Compound & Symmetry & Case & Method & Remark & Result & experiment \\
\hline
NbZrPb$_2$O$_6$ & P4mm & - & AM05 & - & D(E) averaged from about 0.2 eV below to about 0.2 eV above E$_F$ 0.278 states/eV per atom & - \\
caesium calcium hydride & Pm$\bar{3}$m & under biaxial strain of +2% in the (111) plane & LDA & - & hole effective mass m$_h$* harmonically averaged over directions 0.710 m0; ΔE vs. the undeformed cell 2.737 meV atom⁻¹; mean in-plane normal stress in the tension-positive convention 1.195 GPa & - \\
Ta8C5 & R-3m & - & GGA-PBE & - & volume per atom 13.2 Å^3/atom & - \\
MoZrCN & P$\bar{3}$m1 & - & PET-MAD-S 1.6 (machine-learned potential) & - & formation energy from the elements -0.57 eV/atom & - \\
PdSe & Fm-3m & - & GGA-PBEsol & doubtful: it includes the strain energy of another functional's geometry & E − E(P42/m) 87.30 meV atom⁻¹ & - \\
SnSO5 & Pnma & - & PBE+D3(BJ) & doubtful: it includes the strain energy of another functional's geometry & formation energy from the elements -1.34 eV/atom & - \\
ZnCdO$_2$ & Cm & under biaxial strain of -1.5% in the (001) plane & GGA-PBE & - & ΔE vs. the undeformed cell 2.573 meV atom⁻¹; mean in-plane normal stress in the tension-positive convention -1.821 GPa & - \\
CoMoSi & F$\bar{4}$3m & under biaxial strain of -1% in the (001) plane & PET-OMat-S (machine-learned potential) & - & volume per atom 14.1 Å^3/atom & - \\
tetragonal Cu2CeGe2 & I4/mmm & +2.25% biaxial strain in the (001) plane & GGA-PBE & - & net magnetic moment μ 0.12 μ_B/atom & - \\
RbMo2NiO7 & P2/c & - & PBE+U & - & formation energy from the elements -1.92 eV/atom & - \\
lithium iron(II) phosphate & Pnma & - & RPBE & not the ground state & net magnetic moment μ 0.57 μ_B/atom & saturation moment per atom = 0.6286 μB (orthorhombic olivine, single crystal, in a saturating field, 5 K, pulsed-field magnetization) \\
indium(II) telluride & R3m & - & HSE06@PBE & - & calculated minimum direct energy gap 0.665 eV & InTe (tetragonal TlSe-type, I4/mcm): band gap = 0.4 eV (77 K, scanning tunnelling spectroscopy) \\